compound & symmetry & case & method & result & experiment \\
\hline
Ca2CoNi2Ge2 & Pmma & - & DFT-PBE & unit-cell edge length a 8.924 angstrom; b-axis lattice constant 4.015 angstrom; cell parameter along the c axis 7.060 angstrom & - \\
rhombohedral Au$_5$Ag$_2$ & R$\bar{3}$m & -1.5% biaxial strain in the (0001) plane & DFT-PBE & unit-cell edge length a 2.874 angstrom; cell parameter along the c axis 51.71 angstrom; mass per unit volume 16.16 g cm⁻³; mean NN distance 2.874 angstrom; shortest Au–X distance (X in the first shell) 2.874 angstrom; first-shell Au bond distance (max.) 2.997 angstrom & - \\
rhombohedral TaMoCSi & R3m & +0.8% biaxial strain in the (0001) plane & DFT-r2SCAN & unit-cell edge length a 3.131 angstrom; cell parameter along the c axis 19.27 angstrom; mass per unit volume 9.654 g cm⁻³; mean NN distance 2.277 angstrom; shortest Mo–X distance (X in the first shell) 2.116 angstrom; first-shell Mo bond distance (max.) 2.116 angstrom & - \\
trigonal In$_2$Ga$_2$SSe$_3$ & P3m1 & - & PBE+D3(BJ) & unit-cell edge length a 3.853 angstrom; cell parameter along the c axis 16.24 angstrom; mass per unit volume 5.076 g cm⁻³; mean NN distance 2.536 angstrom; shortest S–X distance (X in the first shell) 2.428 angstrom; first-shell S bond distance (max.) 2.428 angstrom & - \\
monoclinic ordered Nb$_{0.25}$Ta$_{0.75}$P & Pm & -1.2% uniaxial strain along [100] & DFT-PBE & unit-cell edge length a 5.972 angstrom; b-axis lattice constant 3.359 angstrom; cell parameter along the c axis 6.465 angstrom; mass per unit volume 9.726 g cm⁻³; mean NN distance 2.495 angstrom; shortest Nb–X distance (X in the first shell) 2.496 angstrom & - \\
W3MoGeSi7 & Amm2 & - & DFT-r2SCAN & unit-cell edge length a 3.225 angstrom; b-axis lattice constant 6.457 angstrom; cell parameter along the c axis 15.70 angstrom; mass per unit volume 9.312 g cm⁻³; mean NN distance 2.590 angstrom; shortest Ge–X distance (X in the first shell) 2.620 angstrom & - \\
NaAgAs & P63/mmc & - & DFT-r2SCAN & unit-cell edge length a 4.637 angstrom; cell parameter along the c axis 6.251 angstrom; mass per unit volume 5.871 g cm⁻³; mean NN distance 2.818 angstrom & - \\
tetragonal BaCdSbF & P4/nmm & - & DFT-PBEsol & unit-cell edge length a 4.559 angstrom; cell parameter along the c axis 9.654 angstrom; mass per unit volume 6.463 g cm⁻³; mean NN distance 2.785 angstrom & a = 4.579, c = 9.74 Å (200 K, diffraction) \\
InGaAl4N6 & Cm & -0.75% uniaxial strain along [010] & DFT-PBEsol & unit-cell edge length a 11.71 angstrom; b-axis lattice constant 3.162 angstrom; cell parameter along the c axis 7.600 angstrom; mass per unit volume 4.598 g cm⁻³; mean NN distance 1.912 angstrom; shortest N–X distance (X in the first shell) 1.864 angstrom & - \\
tetragonal KFe$_2$As$_2$ & I4/mmm & -1.5% uniaxial strain along [110] & DFT-PBE & unit-cell edge length a 3.700 angstrom; cell parameter along the c axis 14.39 angstrom; mass per unit volume 5.069 g cm⁻³; mean NN distance 2.552 angstrom; shortest K–X distance (X in the first shell) 3.373 angstrom; first-shell K bond distance (max.) 4.045 angstrom & unstrained KFe2As2 (ThCr2Si2 type, I4/mmm): a = 3.842, c = 13.861 Å (X-ray diffraction) \\
RbKLa2Te4 & C2/m & +0.5% uniaxial strain along [001] & DFT-PBE & unit-cell edge length a 16.98 angstrom; b-axis lattice constant 4.732 angstrom; cell parameter along the c axis 8.246 angstrom; mass per unit volume 4.638 g cm⁻³; mean NN distance 3.351 angstrom; shortest K–X distance (X in the first shell) 3.632 angstrom & - \\
SrHfRu4Si4 & C2/m & +0.8% biaxial strain in the (010) plane & DFT-PBEsol & unit-cell edge length a 10.38 angstrom; b-axis lattice constant 4.097 angstrom; cell parameter along the c axis 8.359 angstrom; mass per unit volume 7.979 g cm⁻³; mean NN distance 2.480 angstrom; shortest Hf–X distance (X in the first shell) 3.085 angstrom & - \\
WSeTe & - & two-dimensional crystal & DFT-PBEsol & unit-cell edge length a 3.377 angstrom; mean NN distance 2.591 angstrom; thickness t measured between outermost atomic centres 3.489 angstrom & - \\
orthorhombic Ti$_3$MoSi$_3$Ge & Pmm2 & - & DFT-r2SCAN & unit-cell edge length a 3.536 angstrom; b-axis lattice constant 4.461 angstrom; cell parameter along the c axis 7.498 angstrom; mass per unit volume 5.566 g cm⁻³; mean NN distance 2.562 angstrom; shortest Mo–X distance (X in the first shell) 2.580 angstrom & - \\
orthorhombic TiF$_2$Cl$_2$ & Cmmm & - & r²SCAN+D3(BJ) & unit-cell edge length a 3.885 angstrom; b-axis lattice constant 14.89 angstrom; cell parameter along the c axis 3.882 angstrom; mass per unit volume 2.318 g cm⁻³; mean NN distance 2.055 angstrom; shortest Ti–X distance (X in the first shell) 1.941 angstrom & - \\
orthorhombic Ta$_4$Nb$_4$SiCN$_4$ & C222 & -3% biaxial strain in the (001) plane & DFT-PBEsol & unit-cell edge length a 6.118 angstrom; b-axis lattice constant 8.588 angstrom; cell parameter along the c axis 6.576 angstrom; mass per unit volume 11.45 g cm⁻³; mean NN distance 2.103 angstrom; shortest C–X distance (X in the first shell) 2.096 angstrom & - \\
Tl6SiGeF14 & Cmmm & +2.4% biaxial strain in the (100) plane & DFT-r2SCAN & unit-cell edge length a 10.93 angstrom; b-axis lattice constant 11.44 angstrom; cell parameter along the c axis 6.048 angstrom; mass per unit volume 6.996 g cm⁻³; mean NN distance 2.148 angstrom; shortest Si–X distance (X in the first shell) 1.700 angstrom & - \\
tetragonal YSc$_2$AlN$_4$ & I4/mmm & -1.2% uniaxial strain along [001] & DFT-PBE & unit-cell edge length a 4.629 angstrom; cell parameter along the c axis 8.726 angstrom; mass per unit volume 4.651 g cm⁻³; mean NN distance 2.131 angstrom; shortest Y–X distance (X in the first shell) 2.314 angstrom; first-shell Y bond distance (max.) 2.360 angstrom & - \\
monoclinic ordered Zr$_{0.5}$Ti$_{0.5}$N & P2/m & +2.4% uniaxial strain along [001] & DFT-PBEsol & unit-cell edge length a 5.348 angstrom; b-axis lattice constant 3.081 angstrom; cell parameter along the c axis 10.55 angstrom; mass per unit volume 6.484 g cm⁻³; mean NN distance 2.171 angstrom; shortest Ti–X distance (X in the first shell) 2.118 angstrom & - \\
tetragonal MnFeAl$_2$Sn$_2$ & P$\bar{4}$m2 & - & DFT-PBEsol & unit-cell edge length a 4.078 angstrom; cell parameter along the c axis 5.984 angstrom; mass per unit volume 6.710 g cm⁻³; mean NN distance 2.576 angstrom; shortest Sn–X distance (X in the first shell) 2.689 angstrom; first-shell Sn bond distance (max.) 3.232 angstrom & - \\
trigonal WPtSe$_4$ & P3m1 & - & r²SCAN+rVV10 & unit-cell edge length a 3.543 angstrom; cell parameter along the c axis 11.99 angstrom; mass per unit volume 8.854 g cm⁻³; mean NN distance 2.526 angstrom & - \\
orthorhombic WTiSi$_2$ & Imm2 & -1% uniaxial strain along [001] & DFT-PBEsol & unit-cell edge length a 3.091 angstrom; b-axis lattice constant 7.868 angstrom; cell parameter along the c axis 4.721 angstrom; mass per unit volume 8.326 g cm⁻³; mean NN distance 2.568 angstrom; shortest W–X distance (X in the first shell) 2.565 angstrom & - \\
Cu2ClI & Pmc21 & - & DFT-PBE & unit-cell edge length a 4.118 angstrom; b-axis lattice constant 6.990 angstrom; cell parameter along the c axis 6.720 angstrom; mass per unit volume 4.969 g cm⁻³; mean NN distance 2.439 angstrom & - \\
Ga & Cmce & +2% uniaxial strain along [010] & DFT-PBEsol & unit-cell edge length a 4.517 angstrom; cell parameter along the c axis 4.466 angstrom; mass per unit volume 5.897 g cm⁻³; mean NN distance 2.514 angstrom; shortest Ga–X distance (X in the first shell) 2.514 angstrom; first-shell Ga bond distance (max.) 2.792 angstrom & Ga (Cmce): a = 4.523, b = 7.661, c = 4.524 Å (diffraction, on the paper's own axes); unstrained Ga (orthorhombic, Cmce): density 5.907 g/cm³ (293 K) \\